GGA-PBE gives Si₈Ti₃W (#38) a density of electronic states g(E) within roughly 0.4 eV on either side of the Fermi level of 0.425 states/eV per atom.

GGA-PBEsol gives CrTiCN (Pm) (remark: doubtful: two programs disagree under PBEsol) a density of electronic states g(E) within roughly 0.4 eV on either side of the Fermi level of 0.362 states/eV per atom.

r2SCAN meta-GGA predicts that IrNbO₈Ru₂ (#44) (10 GPa) has a density of electronic states g(E) within roughly 0.4 eV on either side of the Fermi level of 0.439 states/eV per atom.

GGA-PBE predicts that CoFe₅S₆ (#164) (constrained to the Fe₅CoSe₆ lattice) has a density of electronic states g(E) within roughly 0.4 eV on either side of the Fermi level of 1.199 states/eV per atom, a near-EF spin polarization of -38.58 % and a highest spin magnetic moment among all atomic sites of 2.863 μ_B.

DFT-LDA predicts that Hf₂O₈TiW (#65) (remark: doubtful) has a density of electronic states g(E) within roughly 0.4 eV on either side of the Fermi level of 0.511 states/eV per atom.

PBE+D3(BJ) gives W3NbSe3Te5 (Pm) a density of electronic states g(E) within roughly 0.4 eV on either side of the Fermi level of 0.319 states/eV per atom.

r2SCAN meta-GGA gives CN₂NbTa₂ (#6) a density of electronic states g(E) within roughly 0.4 eV on either side of the Fermi level of 0.219 states/eV per atom.

r2SCAN meta-GGA predicts that L10 FePd (#123) (FM) has a density of electronic states g(E) within roughly 0.4 eV on either side of the Fermi level of 0.593 states/eV per atom, a near-EF spin polarization of -58.51 % and a highest spin magnetic moment among all atomic sites of 3.205 μ_B. When FePd (P4/mmm) is measured, the ordered moment is 3.01 μB (for Fe, extrapolated from room temperature to 0 K, by neutron diffraction).

GGA-PBE predicts that CMo₄N₅Ta₂ (#156) ((0001)-plane biaxial strain: +2%) has a density of electronic states g(E) within roughly 0.4 eV on either side of the Fermi level of 0.416 states/eV per atom, a strain energy of 16.01 meV per atom and an average in-plane stress (tensile positive) of 12.04 GPa.

GGA-PBEsol gives Au₂In₆Sn (#164) ((0001)-plane biaxial strain: -1.2%) (remark: doubtful) a density of electronic states g(E) within roughly 0.4 eV on either side of the Fermi level of 0.334 states/eV per atom and a strain energy of 2.028 meV per atom.

r2SCAN meta-GGA predicts that HfO₄W (#31) ((001)-plane biaxial strain: +2.4%) has a density of electronic states g(E) within roughly 0.4 eV on either side of the Fermi level of 0.415 states/eV per atom.

r2SCAN+D3(BJ) predicts that Mo₃NbS₇Se (#6) ((001)-plane biaxial strain: +3%) has a density of electronic states g(E) within roughly 0.4 eV on either side of the Fermi level of 0.263 states/eV per atom, a strain energy of 25.92 meV per atom and an average in-plane stress (tensile positive) of 7.341 GPa.

rSCAN predicts that O₄VW (#31) ((010)-plane biaxial strain: -1.5%) has a density of electronic states g(E) within roughly 0.4 eV on either side of the Fermi level of 0.328 states/eV per atom, a near-EF spin polarization of 43.53 % and a highest spin magnetic moment among all atomic sites of 1.611 μ_B.

GGA-PBE predicts that Al₃C₅Ta₃ (#194) has a density of electronic states g(E) within roughly 0.4 eV on either side of the Fermi level of 0.249 states/eV per atom.

rev-vdW-DF2 predicts that N₂NbTa (#6) (-1% uniaxial deformation along [100]) has a density of electronic states g(E) within roughly 0.4 eV on either side of the Fermi level of 0.138 states/eV per atom.

r2SCAN meta-GGA predicts that Fe3Co10Mn (P3m1) has a density of electronic states g(E) within roughly 0.4 eV on either side of the Fermi level of 0.895 states/eV per atom, a near-EF spin polarization of -54.78 % and a highest spin magnetic moment among all atomic sites of 2.737 μ_B.

GGA-PBEsol gives HfN₆Nb₅ (#187) a density of electronic states g(E) within roughly 0.4 eV on either side of the Fermi level of 0.238 states/eV per atom.

rev-vdW-DF2 predicts that CdI2-type FeI₂ (+1% uniaxial deformation along [112̄0]) has a density of electronic states g(E) within roughly 0.4 eV on either side of the Fermi level of 1.056 states/eV per atom, a highest spin magnetic moment among all atomic sites of 3.341 μ_B, a strain energy of 0.528 meV per atom and a uniaxial stress (+ tensile, − compressive) of 0.489 GPa. Experiment gives unstrained FeI2 (CdI2 type, P-3m1) an ordered moment of 3.7 μB (for Fe).

revPBE gives CuLiSb₆Zr₄ (#121) a density of electronic states g(E) within roughly 0.4 eV on either side of the Fermi level of 0.551 states/eV per atom.

GGA-PBE predicts that Hf₃N₇Ti₄ (#166) ((0001)-plane biaxial strain: +0.8%) has a density of electronic states g(E) within roughly 0.4 eV on either side of the Fermi level of 0.389 states/eV per atom, a strain energy of 1.883 meV per atom and an average in-plane stress (tensile positive) of 3.772 GPa.

rSCAN gives Fe₅O₈Zn (#216) a density of electronic states g(E) within roughly 0.4 eV on either side of the Fermi level of 0.290 states/eV per atom, a near-EF spin polarization of -87.26 % and a highest spin magnetic moment among all atomic sites of 3.934 μ_B.

GGA-PBE predicts that La-123 (Ba₂Cu₃LaO₇) ((001)-plane biaxial strain: +1.5%) (remark: doubtful) has a density of electronic states g(E) within roughly 0.4 eV on either side of the Fermi level of 0.397 states/eV per atom.

rVV10 predicts that S₄TaW (#164) (remark: doubtful) has a density of electronic states g(E) within roughly 0.4 eV on either side of the Fermi level of 0.328 states/eV per atom.

DFT-LDA predicts that CoNi7Si3Ge (Pm) (+2.4% uniaxial strain along [001]) has a density of electronic states g(E) within roughly 0.4 eV on either side of the Fermi level of 0.445 states/eV per atom.

r2SCAN meta-GGA gives O₄Ta (#124) a density of electronic states g(E) within roughly 0.4 eV on either side of the Fermi level of 0.185 states/eV per atom.

GGA-PBEsol predicts that Al₂B₆Ru (#166) (R3̄m ordered phase, 42% dissimilar pairs) has a density of electronic states g(E) within roughly 0.4 eV on either side of the Fermi level of 0.315 states/eV per atom.

GGA-PBEsol predicts that K4RuIrO6 (C2) has a density of electronic states g(E) within roughly 0.4 eV on either side of the Fermi level of 0.483 states/eV per atom, a near-EF spin polarization of 1.54 % and a highest spin magnetic moment among all atomic sites of 0.855 μ_B.

GGA-PBEsol predicts that Au₃CuSn₄ (#51) has a density of electronic states g(E) within roughly 0.4 eV on either side of the Fermi level of 0.365 states/eV per atom.

GGA-PBE gives cubic O₃PbV (#221) (AFM, alternating (110) planes) a density of electronic states g(E) within roughly 0.4 eV on either side of the Fermi level of 0.383 states/eV per atom and a highest spin magnetic moment among all atomic sites of 0.392 μ_B.

GGA-PBE gives Hf2TiVO8 (Cmm2) (remark: doubtful: the average over energy may be far from the value at the Fermi level itself, and can even change the other way) a density of electronic states g(E) within roughly 0.4 eV on either side of the Fermi level of 0.273 states/eV per atom and a near-EF spin polarization of 98.63 %.

GGA-PBE predicts that Co₂Ni₂RuSi₁₀ (#166) ((0001)-plane biaxial strain: +1%) has a density of electronic states g(E) within roughly 0.4 eV on either side of the Fermi level of 0.276 states/eV per atom.

GGA-PBE gives CoSi (Pnma) a density of electronic states g(E) within roughly 0.4 eV on either side of the Fermi level of 0.495 states/eV per atom, a near-EF spin polarization of -13.25 % and a highest spin magnetic moment among all atomic sites of 0.299 μ_B.